{"compound": "PdIn7V7O28(SO4)", "space_group": "P1", "method": "r2SCANh", "volume [Å^3/atom]": 13.4}
{"compound": "Ti8C3N4", "space_group": "P1", "method": "r2SCAN meta-GGA", "density [g/cm3]": 5.06, "formation energy with respect to competing phases [meV/atom]": 19, "E_coh per atom [eV atom⁻¹]": 6.83, "density of states at the Fermi energy [per eV per atom]": 0.36}
{"compound": "orthorhombic Cs2O4Te", "space_group": "Pnma", "system": "(0 1 3) surface plane", "method": "r2SCAN meta-GGA", "surface energy per unit area [J/m2]": 0.22}
{"compound": "orthorhombic Al4CO4", "space_group": "Cmc2_1", "experiment": "volume 12.46 Å³/atom (diffraction)", "method": "r2SCAN+rVV10", "volume [Å^3/atom]": 12.3}
{"compound": "trigonal ordered Mg0.75Zn0.25Te0.25Se0.75", "space_group": "P3m1", "method": "r2SCAN+rVV10", "density [g/cm3]": 3.91, "formation energy with respect to competing phases [meV/atom]": 29, "E_coh per atom [eV atom⁻¹]": 3.43}
{"compound": "MgV2Mo6S16", "space_group": "Pnnm", "method": "r2SCAN meta-GGA", "shear modulus of elasticity [GPa]": 36, "Young's modulus of elasticity [GPa]": 89}
{"compound": "trigonal Cd2F6Hg", "space_group": "P-3m1", "method": "r2SCAN+rVV10", "magnetization M [Bohr magnetons per atom]": 0.00}
{"compound": "Ni5Pd7", "space_group": "C2/m", "system": "(30-2) surface", "method": "r2SCAN meta-GGA", "surface energy per unit area [J/m2]": 1.62}
{"compound": "hexagonal Sb2Te", "method": "r2SCAN+D4", "density [g/cm3]": 6.59, "density of states at the Fermi energy [per eV per atom]": 0.113}
{"compound": "tetragonal Fe2Ga", "space_group": "I4/mmm", "method": "r2SCAN meta-GGA", "bulk modulus B_0 [GPa]": 158}
{"compound": "orthorhombic AlBi3O6", "space_group": "Cmc2_1", "method": "r2SCANh", "magnetization M [Bohr magnetons per atom]": 0.00}
{"compound": "Pt3PbSb2", "space_group": "Cmcm", "system": "(100) surface", "method": "r2SCAN meta-GGA", "surface energy per unit area [J/m2]": 0.72}
{"compound": "orthorhombic Ba3CsIrO13RbTa3", "space_group": "Amm2", "method": "r2SCAN+rVV10", "magnetization M [Bohr magnetons per atom]": 0.00}
{"compound": "trigonal BaMg2N2", "space_group": "P-3m1", "system": "(01-12) surface plane", "method": "r2SCAN meta-GGA", "surface energy per unit area [J/m2]": 0.67}
{"compound": "tetragonal Hf4Te4Ti", "space_group": "I4/m", "method": "r2SCAN meta-GGA", "volume [Å^3/atom]": 23.8}
{"compound": "monoclinic RhSn3Sr3", "space_group": "C2/m", "method": "r2SCAN meta-GGA", "volume [Å^3/atom]": 30.4}